Calculated properties

r2SCAN+rVV10 gives In2RbTe4 (C2/m) a V/N of 37.1 Å³ per atom.

r2SCAN+rVV10 gives AlIn6As7 (R3) an incompressibility of 62 GPa.

a search for hops corrected in HSE06 (with a learned potential, which alone relaxed some or all structures) predicts that TcDyNa2O6 (P2_1/c) (ion: H, by: interstitial, directions: 3) has a HSE06-calculated migration energy E_m for 3D diffusion of H_i of 0.44 eV.

r²SCAN predicts that Hf2BBi2 (R-3m) has a theoretical density of 10.89 g/cm³, a decomposition energy ΔE_d (compound minus competing phases) of 15 meV atom⁻¹, a cohesive energy per atom of 5.16 eV per atom and an electronic DOS g(E_F) of 0.27 per eV per atom.

r2SCAN+rVV10 gives Mo3NaSe3 (P6_3/m) a theoretical density of 6.28 g/cm³, a decomposition energy ΔE_d (compound minus competing phases) of -29 meV atom⁻¹ and a cohesive energy per atom of 4.63 eV per atom.

r²SCAN predicts that Ir3Tl5O14 (02-21) (R-3m) has a surface energy γ of 1.18 J/m2.

r²SCAN gives the (100) surface of MgHg3Se4 (P-43m) an ionization potential of 5.78 eV.

r2SCAN+rVV10 gives Li2CO3·H2O (P21/c) a theoretical density of 2.04 g/cm³, a decomposition energy ΔE_d (compound minus competing phases) of 14 meV atom⁻¹ and a cohesive energy per atom of 4.71 eV per atom.

r²SCAN gives the (231) surface of Nb11WSi11B (Amm2) a surface energy γ of 1.47 J/m2.

r²SCAN predicts that Al8Ga8Mg7EuO32 (C2) (remark: the magnetic order is undecided) has a maximum local magnetic moment of 6.44 μ_B, a spontaneous magnetization of 0.14 T and an energy by which FM order is favored over the best competing order of 0.0 meV per magnetic atom.

r²SCAN gives Ba2CoNbO6 (I4/mmm) a theoretical density of 6.50 g/cm³, a decomposition energy ΔE_d (compound minus competing phases) of 55 meV atom⁻¹ and a cohesive energy per atom of 5.91 eV per atom.

HSE06 gives CdSc2Se4 (Fd-3m) a calculated band gap E_g of 1.37 eV.

r2SCAN+rVV10 predicts that In4Cd4Pd4IrLi3 (210) (Fm-3m) has a surface energy γ of 1.29 J/m2.

r2SCAN (on a learned potential's structures, which DFT didn't relax again where its forces were small, with any size correction from that potential's own relaxations) gives B1 strontium oxide (ion: H, by: interstitial, directions: 3) (remark: here with no correction for the supercell's size) a migration energy E_m for 3D diffusion of H_i of 0.82 eV.

r2SCAN+U predicts that Ca4Ni3ScP8O28 (P1) (remark: the magnetic order is undecided) has a net magnetic moment μ of 0.07 Bohr magnetons per atom.

r2SCAN+rVV10 gives Ga7As3O18 (P2_1/c) a theoretical density of 6.25 g/cm³, a decomposition energy ΔE_d (compound minus competing phases) of 19 meV atom⁻¹ and a cohesive energy per atom of 4.76 eV per atom.

r²SCAN predicts that BaZr12C9O6 (Cmcm) has a V/N of 14.6 Å³ per atom.

r²SCAN predicts that V3Ba5O12F apatite (10-11) has a surface energy γ of 0.61 J/m2.

r2SCAN+rVV10 predicts that Bi2Ge3O9 (P6_3/m) has a theoretical density of 6.31 g/cm³, a decomposition energy ΔE_d (compound minus competing phases) of 36 meV atom⁻¹ and a cohesive energy per atom of 4.76 eV per atom.

r²SCAN predicts that a neutral nitrogen vacancy defect in Zr12Li23N23 (R3) (under nitrogen-rich conditions) has a formation enthalpy of 4.18 eV.

r²SCAN gives Hf3Lu2 (Cmme) a theoretical density of 11.55 g/cm³, a decomposition energy ΔE_d (compound minus competing phases) of 63 meV atom⁻¹, a cohesive energy per atom of 5.49 eV per atom and an electronic DOS g(E_F) of 0.77 per eV per atom.

r²SCAN gives CaCu4Au3O12 (Im-3) a maximum local magnetic moment of 0.76 μ_B, a spontaneous magnetization of 0.04 T, an absolute DOS spin polarization at E_F of 42 % and an energy by which FM order is favored over the best competing order of -66 meV per magnetic atom.

r2SCAN+rVV10 gives niobium dioxide bromide (NbO2Br) (Pnma) a theoretical density of 4.91 g/cm³, a decomposition energy ΔE_d (compound minus competing phases) of -11 meV atom⁻¹ and a cohesive energy per atom of 5.86 eV per atom.

r2SCAN+rVV10 predicts that TiHg10Ge4Te20 (I-4) has an elastic shear modulus of 15 GPa and a Young's modulus E of 39 GPa.

r2SCAN+rVV10 predicts that Al7Ga6MoSb6As7O (P1) has an elastic shear modulus of 31 GPa and a Young's modulus E of 78 GPa.

r²SCAN gives Au5Ta6C4 (R-3m) an elastic shear modulus of 85 GPa and a Young's modulus E of 225 GPa.

r2SCAN+rVV10 gives pyrochlore holmium stannate a theoretical density of 8.20 g/cm³ and a decomposition energy ΔE_d (compound minus competing phases) of -66 meV atom⁻¹.

a Pourbaix diagram (r2SCAN, with tabulated energies of ions and oxides) gives Ti4C3N (Pm-3m) (pH: 1) an energy above the Pourbaix hull at pH = 1 and E = 0.3 V of 1.89 eV per atom, a fraction of atoms, not counting oxygen and hydrogen, that pass into solution or the gas phase at pH 1 and a potential of 0.3 V of 100 % and a V(O-containing solid products)/V(parent) at pH 1, E = 0.3 V of 0.0.

r²SCAN gives wurtzite ZnTe (P63mc) a clamped-ion permittivity ε_∞ computed with the r2SCAN functional of 7.64. Experiment gives ZnTe (F-43m) an electronic permittivity of 7.28.

r²SCAN gives La3SbN (R-3m) an average surface energy γ_avg of the Wulff particle of 0.71 J/m2, a Wulff area ratio A_{hkl}/A_total for the dominant form of 39 %, an equilibrium morphology flatness of 1, an elongation of the Wulff shape of 1.26, a sphericity of the equilibrium crystal shape of 0.95 and a 5 nm particle formation energy of -1.087 eV per atom.

r2SCAN+rVV10 predicts that Sn2Ni10CsTe4 (P4/mmm) has an incompressibility of 39 GPa.

HSE06 predicts that MgCdBe2S4 (Pc) has a calculated direct band gap of 4.08 eV.